Calculated properties

Formula & Space group & Functional & Remark & Calculated VBM–CBM gap [eV] & lab value \\
\hline
PaRb$_{2}$CsS$_{4}$ & C2/m & hybrid DFT (HSE06) & - & 2.9 & - \\
LiAg2VSe4 & I-42m & hybrid DFT (HSE06) & - & 0.9 & - \\
Ag3PuCl8 & C2/m & hybrid DFT (HSE06) & - & 0.0 & - \\
Tb$_{3}$Se$_{4}$ & I$\bar{4}$3d & DFT (r2SCAN) & 4f levels left out & 0.0 & - \\
Pt$_{8}$Pd & I4/mmm & hybrid DFT (HSE06) & - & 0.0 & - \\
GdBiV2O8 & I-4m2 & hybrid DFT (HSE06) & - & 4.1 & GdBiV2O8 (alloy, I41/amd): band gap = 2.6 eV (diffuse reflectance) \\
Pr2Co12P7 & P-6 & DFT (r2SCAN) & 4f levels left out & 0.0 & - \\
HfCs$_{3}$F$_{7}$ & Cm & DFT (r2SCAN) & - & 6.3 & - \\
ThFe5P3 & Pnma & DFT (r2SCAN) & - & 0.0 & - \\
Cu$_{4}$Y$_{3}$P$_{4}$O$_{2}$ & I4/mmm & DFT (r2SCAN) & - & 0.0 & - \\
Ra$_{3}$P$_{6}$O$_{6}$N$_{8}$ & P$\bar{3}$ & hybrid DFT (HSE06) & - & 5.9 & - \\
LiKSbCl$_{6}$ & P$\bar{3}$1c & hybrid DFT (HSE06) & - & 0.8 & - \\